Calculated properties

PdNdAs (space group P63/mmc) by DFT-r2SCAN (remark: 4f moments left out) -> magnetic moment per atom 0.0 μ_B/atom
CaO by r2SCAN+U -> cell volume per atom 14 A^3/atom; vs experiment: volume = 13.97 Å³/atom (293 K, diffraction)
Ta2MnZn2O8 (space group C2/c) by r2SCAN+U -> cell volume per atom 12 A^3/atom; vs experiment: volume = 11.48 Å³/atom (diffraction)
Ti6CN3 (space group P21/m) by DFT-r2SCAN -> cell volume per atom 11 A^3/atom
SbAsSe3 (space group Pnma), neutral Se vacancy by HSE06+D3 -> change in net spin moment caused by a single vacancy 0.00 μB
Zr2Zn3Ga (space group Fmmm), (111) surface by DFT-r2SCAN (remark: on (111), next to Zn and Zr) -> r2SCAN dissociative adsorption energy of CH4 (adjacent fragments) -0.35 eV
wurtzite-stannite CdCu2GeS4 (space group Pmn21), gap: HSE06, wavelength: 589, thickness: 500 by r2SCAN with independent particles and HSE06's gap, where absorption reaches 1 per μm -> E(α = 1 μm⁻¹) 1.83 eV
GaLuO3 (space group P63cm) by r2SCAN (on a learned potential's structures, which DFT didn't relax again where its forces were small, with any size correction from that potential's own relaxations) -> migration energy E_m of Cu_i along the easiest route 0.516 eV
Ca7Zn24GeO32 (space group P1), no spin by B3LYP -> theoretical density 4.70 g/cm3
Cs3LaV2O8 (space group P-3m1) by DFT-r2SCAN -> K_0 43 GPa
AgBS₂ (space group No. 122), substitutional Zn on the B site by a hydrogen-like model (on r2SCAN's band mass) (remark: a hydrogen-like estimate) -> acceptor level above the VBM 0.13 eV, distance of the deepest charge transition level from the closer band edge 0.13 eV
Pd7Mn(111) (space group Fm-3m) by RPBE -> DFT-RPBE adsorption energy E_ads of C 2.36 eV
CuCaBa (space group Cmcm) by r2SCAN+rVV10 (remark: the magnetic order is undecided) -> maximum local magnetic moment 0.01 μB, magnetization 0.01 T, magnitude of the spin polarisation P at the Fermi energy 8 %
RhHoO3(100) (space group Pnma) by DFT-r2SCAN -> surface energy 1.9 J/m2
FeRu2Si (space group Fm-3m), V_Ru×, Ru-rich by r2SCAN+rVV10 -> E_form 1.7 eV
Al5Ni2Hf (space group I4/mmm) by DFT-r2SCAN -> magnetic moment per atom 0.0 μ_B/atom
1T-ZrS2 (space group P-3m1) by r2SCAN+rVV10 -> surface sulfur vacancy formation energy 3.66 eV
Au2S (space group Pn-3m) by DFT-r2SCAN -> magnetic moment per atom 0.0 μ_B/atom
SnSi2O6 (space group C2/c) by r2SCAN+rVV10, averaged at 300 K -> average effective mass of holes 4.44 m₀
Ni5La9O19 (space group Fmm2) by DFT-r2SCAN -> cell volume per atom 14 A^3/atom
CuNb5(102) (space group P4/mmm) by DFT-r2SCAN -> surface energy 2.4 J/m2
Gd2Si2O7 (space group P21/c), N_i by DFT-r2SCAN (remark: with one O atom pushed out of its site) -> relaxation volume of one N interstitial 7.5 Å3
TaHf4N4(310) (space group I4/m) by DFT (LDA) -> surface energy 2.1 J/m2
SnZnCu2Te3Se (space group P1) by DFT-HSE06 -> magnetic moment per atom 0.0 μ_B/atom